When the Cu interstitial in greenockite (CdS) is calculated with DD-RSH-CAM + a hydrogenic model with r²SCAN's band mass (remark: a lower state may be missing; less sure for a partly filled d or f shell; this method missed its lab check), the (+/0) level relative to the valence band maximum is 2.78 eV and the (+/0) level's depth below the conduction band minimum is 0.03 eV.
When Pt(111) with adsorbed BCl3 and no other surface species or termination layer (not dissociated, surface concentration 0.94E14 cm-2) is calculated with r²SCAN+rVV10, the shortest interfacial Cl-Pt bond, adsorbate Cl to substrate Pt is 2.44 Å, the shortest interfacial B-Pt bond, adsorbate B to substrate Pt is 2.08 Å and the largest-magnitude change in B-Cl bond length on adsorption (signed) is 0.189 Å.
We ran ωB97M-V/SMD//B3LYP-D4 on the breaking of the silicon–silicon bond in Si(SiH3)2(OH)-SiH3 (a molecular model of silicon) by the F⁻ anion with the NH4⁺ cation in water (3 additional explicit water molecules, 1 M preassociated etchant, associative pathway) (remark: this method missed its lab check) and found that its gas-phase electronic contribution to the activation free energy at 25 °C is -5.9 kJ/mol, its solvation part of ΔG_act (continuum model, T = 25 °C) is 13.6 kJ/mol, its zero-point component ΔE_ZPE of the Gibbs activation energy at 25 °C is 2.7 kJ/mol, its thermal correction to ΔH‡ at 25 °C (ZPE not included) is 1.4 kJ/mol and its entropic contribution (−TΔS‡) to the Gibbs free energy of activation at 25 °C is 52.0 kJ/mol.
When the gas-phase dissociative electron attachment e⁻ + GeEt2Cl2 → GeEtCl2 + C2H5⁻ is calculated with PBE0-D3(BJ)//ωB97X-D3(BJ) (remark: not checked against measurements), the thermochemical threshold at 0 K is 3.48 eV.
We ran optB88-vdW//r²SCAN+rVV10 on the reaction MoCl5 → MoCl4* + Cl* at a full inhibitor layer of aniline (bound by aniline → C6H6N* + ½ H2; 3.4 per nm²), less one molecule per cell, on bare WC(0001), ending in W (0.88 nm² of surface per supercell) (remark: not checked against measurements) and found that its adsorbed-product state energy with respect to the isolated reactants is -3.33 eV.
When Al on W's site paired with one W vacancy in Al5W [P6322] is calculated with PBEsol + transition-state theory with r²SCAN vibrations (remark: the same calculation in r2SCAN missed its lab check on diffusion in compounds; its lowest form is Al vacancy plus 2 × Al on W's site), the log10 of the defect diffusion coefficient along the c axis in cm²/s at 300 °C is -38.4.
When an In atom (bonded to 6 O at 2.03 to 2.28 Å) in a-InGaZnO4 (low density, 4.75 g/cc) (no defects, quench #7) is calculated with DFT (r2SCAN) (remark: such values missed their lab check, which had only other elements; a learned potential made the glass), the ¹¹⁵In NMR quadrupolar coupling parameter C_Q is -165 MHz and the EFG asymmetry parameter η is 0.68.
When interstitial C at the coincidence interface of tetragonal MoSi2(110) with N-terminated wurtzite AlN(000-1) (area per solute 0.71 nm², supercell with 4:9 surface cells, rotation angle 0.1°, in-plane strains in AlN of -2.8% and -3.1%) is calculated with DFT (r2SCAN) (remark: not checked against measurements; an idealized interface, with no sites tried inside the AlN), the most negative segregation energy from an interstitial site in bulk MoSi2 (negative if segregation is favoured) is -3.69 eV.
We ran ωB97M-V//ωB97X-D3(BJ) on the gas-phase dissociation c-C4F8 → c-C4F7 + F (parent molecule: octafluorocyclobutane) (remark: not checked against measurements) and found that its bond strength (BDE, 0 K) is 4.87 eV.
When SiF4 adsorbed on Mo(110), with half a layer of O in threefold hollows (2×1) (coverage 0.89 per nm², intact) is calculated with rev-vdW-DF2 (remark: partly dissociated, with a bond stretched by over 18%; at best metastable, as a reacted form is lower in r2SCAN+rVV10), the shortest interfacial Si-O bond, adsorbate Si to substrate O is 1.73 Å.
We ran r²SCAN+rVV10 on the removal of one surface atom as H2O(g) on aminated monoclinic HfO2(001), with 3.8 bridging NH2 and 3.8 bridging OH per nm², after adsorbing 1.9 HCl per nm² (1.05 nm² cell) (remark: not checked against measurements; a rebuilt layer, which a real surface needn't reach; an upper bound; the starting surface has a lower form) and found that its energy cost of removal at the easiest site found, with any ligands abstracted from the surface is 2.33 eV.
We ran HSE06 on r²SCAN geometries on a Ga atom (bonded to 4 O and 1 H; to 4 O without the defect; 1.69 Å from the defect) at interstitial H (charge -1; as H on metal; nearest metals Zn at 1.7 Å, Ga at 1.7 Å, Ga at 3.1 Å, Ga at 3.4 Å and Zn at 3.5 Å) in amorphous In-Ga-Zn oxide (In:Ga:Zn = 2:2:1) (remark: such values missed their lab check; a learned potential made the glass; usually not the lowest form at this charge) and found that its ⁷¹Ga quadrupolar coupling constant C_Q is -11.8 MHz.
When AlH(iPr-amd) adsorbed on Cu(111) (iPr-amd: N,N'-diisopropylacetamidinate) is calculated with r²SCAN+rVV10//rev-vdW-DF2 (remark: the same calculation in rev-vdW-DF2 missed its lab check), the ΔEf [Al(s), CH4(g), NH3(g), H2(g) reference] is 4.85 eV.
We ran a collision-limit estimate on ωB97M(2)//PBE0-D3(BJ) on the gas-phase reaction [In(SH)3]2 → 2 In(SH)3 (remark: not checked against measurements) and found that its log10 k∞ (s⁻¹), upper bound, 200 °C is 5.4, its log10 k∞ (s⁻¹), upper bound, 300 °C is 7.7 and its log10 k∞ (s⁻¹), upper bound, 400 °C is 9.3.
When near-interface O interstitial in the o-HfO2(100)/a-SiO2 stack (6.2 Å into the amorphous SiO2 from interface 2, bonded to 2 Si at charge 0, bonded to 2 Si at charge -2, Fermi level at the VBM of orthorhombic HfO2, against O2 molecules) is calculated with hybrid DFT (HSE06) (remark: one site in one model; the defect moves or rebonds away from this site; its depth differs with its charge; not checked against measurements), the defect formation energy E_f for q = -1 is 5.08 eV.
We ran optB88-vdW//r²SCAN+rVV10 on the reaction CoCp2 → Co(C5H5)* + C5H5* (CoCp2 = bis(cyclopentadienyl)cobalt) at a full inhibitor layer of (dimethylamino)trimethylsilane (bound by SiMe3(NMe2) → SiC5H14N* + ½ H2; 2.0 per nm²), less one molecule per cell, on bare cobalt(0001) (1.47 nm² of surface per supercell) (remark: not checked against measurements; the inhibitors move aside, over an unknown barrier) and found that its adsorbed-product state energy with respect to the isolated reactants is -2.13 eV.
When an otherwise bare anatase TiO2(101) slab carrying 5.2 adsorbed HBr per nm² (periodic surface cell, 1.16 nm² in area) is calculated with HSE06//r²SCAN+rVV10, the E_HOMO of the slab's top half (vs. vacuum level) is -7.74 eV and the E_CBM − E_vac for the slab's top half is -5.46 eV.
When CF adsorbed on the clean RuAl(110) surface (not dissociated, surface concentration 1.00E14 cm-2) is calculated with rev-vdW-DF2 (remark: at best metastable, as a reacted form is lower in r2SCAN+rVV10), the shortest interfacial C-Ru bond, adsorbate C to substrate Ru is 1.93 Å.
We ran r²SCAN+rVV10 on one Pt atom on free-standing graphene with a single C vacancy whose 3 rim atoms are replaced by N (where it lands) (remark: the spin state depends on the k-mesh) and found that its Hirshfeld-partitioned spin magnetization on Pt is 2.11 μB and its spin moment of the whole cell (N↑ − N↓) is 3 μB.
When MoO2Cl2 adsorbed on the hydroxylated (10-10) surface of wurtzite ZnO carrying 3.0 terminal OH, 3.0 bridging OH and 3.0 H2O per nm² (not dissociated, surface concentration 0.75E14 cm-2) is calculated with r²SCAN+rVV10 (remark: at best metastable, as a reacted form is lower in r2SCAN+rVV10; a bond of the surface opens), the shortest interfacial Mo-O bond, adsorbate Mo to substrate O is 1.96 Å, the shortest H···O hydrogen-bond distance (surface O-H donor) is 1.71 Å, the largest-magnitude change in Mo-Cl bond length on adsorption (signed) is 0.238 Å and the largest-magnitude change in Mo-O bond length on adsorption (signed) is 0.044 Å.
When the complex formed by the H interstitial and Mg on the Si site in beta-N4Si3 (Cs-symmetric defect, net charge 0) is calculated with RPBE at r²SCAN's lattice, the H–N bond length at the defect is 1.035 Å.
When Be on In's site next to interstitial H in zinc-blende InP [F-43m] (charge 0, C3v symmetry, atom: the defect's H, with 1 P as neighbours) is calculated with DFT (r2SCAN) (remark: further local modes may be missing), the Einstein frequency along the stiffest axis (all other atoms fixed) is 2293 1/cm, the second-highest vibrational wavenumber from the single-atom partial Hessian (all other atoms frozen) is 487 1/cm and the Einstein wavenumber along the softest principal axis (all other atoms fixed) is 483 1/cm.
We ran RPBE ΔSCF on r²SCAN+rVV10 geometries on a C atom (bonded to 3 H and C; C-C 1.52 Å) of intact adsorbed Ru(EtCp)2 on clean (111) surface of iridium (surface coverage 0.98 nm⁻²) (remark: its lab check passed, but had no case like this; partly dissociated, with a bond stretched by over 18%; at best metastable, as a reacted form is lower; the hole is probably overscreened in this small cell) and found that its C 1s binding energy (referenced to the Fermi level, calibrated to one measured line) is 284.72 eV.
We ran transition-state theory on optB88-vdW//r²SCAN+rVV10 on bis(cyclopentadienyl)dihydridomolybdenum adsorbed on a full inhibitor layer of (dimethylamino)trimethylsilane (bound by SiMe3(NMe2) + H* → SiC3H9* + C2H7N; 2.8 per nm²), less one molecule per cell, on amorphous SiO2 film surface with an areal OH density of 4.1/nm² (1.45 nm² of surface per supercell) (remark: not checked against measurements; one patch of a glass that a learned potential made; the slab has a lower form; with estimated vibrations) and found that its molecular desorption activation energy from the local Arrhenius slope at 250 °C is 0.82 eV, its 150 °C rate constant for desorption as the intact molecule, as log10(k/s⁻¹) is 7.3, its 250 °C rate constant for desorption as the intact molecule, as log10(k/s⁻¹) is 9.2 and its 350 °C rate constant for desorption as the intact molecule, as log10(k/s⁻¹) is 10.4.
When a C adatom on W(100) is calculated with transition-state theory on RPBE with r²SCAN+rVV10's prefactor (remark: the same calculation in r2SCAN+rVV10 missed its lab check on barriers), the single-path hopping rate in the most favourable direction at 25 °C is 3.7e-16 s⁻¹, the single-path hopping rate in the most favourable direction at 100 °C is 2e-10 s⁻¹, the single-path hopping rate in the most favourable direction at 250 °C is 0.00067 s⁻¹ and the single-path hopping rate in the most favourable direction at 400 °C is 2.8 s⁻¹.
When a Zn atom (bonded to 3 O; to 4 O without the defect; 2.26 Å from the defect) at an O vacancy (charge 0; the missing O was bonded to 2 In and 2 Zn; nearest metals In at 1.3 Å, In at 1.8 Å, Zn at 2.3 Å, Zn at 2.7 Å and Ga at 3.5 Å) in In-Ga-Zn oxide (amorphous, 2:1:1 metal atomic ratio) is calculated with LAK on r²SCAN geometries (remark: such values missed their lab check; a learned potential made the glass; includes a lasting rearrangement of the glass), the ⁶⁷Zn NQCC (C_Q) is 47.9 MHz.
When In on C's site in 4H-SiC [P63mc] (4H polytype, hexagonal (h) C site, charge +2, 3 unpaired electrons, no free-carrier scattering, 1e20 defects/cm³, averaged over directions) is calculated with HSE06 (partly with r²SCAN force constants) + T-matrix and Boltzmann transport (remark: the same calculation in r2SCAN missed its lab check on dopants that give free carriers; the defect's scattering is probably a little low; leaves out scattering by the defect's spin or reorientation; from a small supercell, whose images affect the defect strongly), the κ_lat at 300 K with the defect modeled as a pure force-constant perturbation is 220 W m⁻¹ K⁻¹.
When W on Ga's site with added F near the interface of amorphous SiO2 on amorphous InGaZnO4 (model 2) (4.0 Å into the amorphous InGaZnO4 from interface 1) is calculated with HISS (remark: one site in one model; shallow levels aren't counted; includes a wider rearrangement of the stack), the charge state stable throughout the band gap of amorphous InGaZnO4 is 2 e.
When the gas-phase bond fission of TaOF yielding TaO + F is calculated with r²SCAN-D4//ωB97X-D3(BJ) (remark: not checked against measurements), the bond strength (BDE, 0 K) is 6.16 eV.
We ran RPBE//rev-vdW-DF2 on IrI3 [Fddd] (remark: on a k-mesh that can miss the band edges) and found that its computed band-gap energy is 1.3 eV. In experiments on IrI3 (C2/m), the band gap is 1.49 eV (powder, 295 K, diffuse reflectance).
We ran dielectric-dependent range-separated hybrid r²SCAN on Ge_Se defect in a free-standing 2H-WSe2 monolayer and found that its preferred charge state when the Fermi level lies at the middle of the band gap is -1 e, its q_max (stable charge states) is 1 e and its minimum stable defect charge q_min is -2 e.
We ran r²SCAN+rVV10//rev-vdW-DF2 on the dissociation of adsorbed SiClCH3 into adsorbed CH3 and SiCl on the Si-terminated Mo3Si(110) surface (remark: not checked against measurements) and found that its surface reaction energy ΔE, each adsorbate in its own cell is 0.24 eV.